| Crystal | Space group | System | Theory | Remark | Result | experiment |
|---|---|---|---|---|---|---|
| ordered Mg<sub>0.5</sub>Cd<sub>0.25</sub>Zn<sub>0.25</sub>S | I-42m | point defect Bi<sub>Cd</sub>, on 1 of 4 sublattice sites | DFT-HSE06 | doubtful | calculated maximum gap around the Fermi energy 1.348 eV; net spin magnetization integrated over the cell 0.500 μB; maximum spin magnetic moment on a single atom 0.145 μB | - |
| Sc<sub>2</sub>Ir | Fd-3m | - | DFT-r2SCAN | - | enthalpy of formation -0.83 eV atom⁻¹ | - |
| Y<sub>3</sub>CuSiS<sub>7</sub> | P6<sub>3</sub> | point defect Sb<sub>S</sub> (site 2 of 3), on 1 of 14 sublattice sites | r2SCAN+rVV10 | - | net spin magnetization integrated over the cell 1 μB; maximum spin magnetic moment on a single atom 0.217 μB | - |
| Au<sub>4</sub>In<sub>3</sub>Sb<sub>3</sub> | P3m1 | - | BEEF-vdW | doubtful: it includes the strain energy of another functional's geometry | enthalpy of formation -0.02 eV atom⁻¹ | - |
| CaMg<sub>3</sub>(10-11) surface | P6<sub>3</sub>/mmc | t<sub>film</sub> = 7.9 Å | HISS | doubtful: it includes the strain energy of another functional's geometry | E<sub>surf</sub> 0.65 J m⁻² | - |
| ZnC | P-3m1 | point defect Si<sub>C</sub>, on 1 of 18 sublattice sites | optPBE-vdW | - | N(E) within ~0.4 eV of E<sub>F</sub> 0.165 states/eV per atom | - |
| Zr<sub>2</sub>Pt<sub>3</sub>PdSi<sub>4</sub> | P-4m2 | point defect Zr<sub>i</sub><sup>0</sup>, 40-atom supercell | DFT-HSE06 | - | N(E) within ~0.4 eV of E<sub>F</sub> 0.320 states/eV per atom | - |
| TaRh<sub>3</sub> | P6<sub>3</sub>/mmc | - | r2SCAN+D3(BJ) | - | cell volume per atom 14.2 Å³/atom | TaRh3 (Pm-3m): volume = 14.38 Å³/atom (diffraction) |
| CsSrBi(100) surface | P4/nmm | t<sub>film</sub> = 11.4 Å | DFT-PBEsol | - | E<sub>surf</sub> 0.36 J m⁻² | - |
| ZrS<sub>2</sub>IBr | P-1 | - | TM | - | calculated minimum direct band gap 1.462 eV | - |
| alpha-PbO | P4/nmm | As substituting for Pb, 1 in 16 | rev-vdW-DF2 | doubtful | substitution energy 1.24 eV | - |
| Ba<sub>8</sub>Cu<sub>5</sub>AuZn<sub>2</sub> | Fmm2 | - | DFT-r2SCAN | doubtful: it relaxed to a cell whose proportions differ from the given one's by over 8% | cell volume per atom 34.7 Å³/atom | - |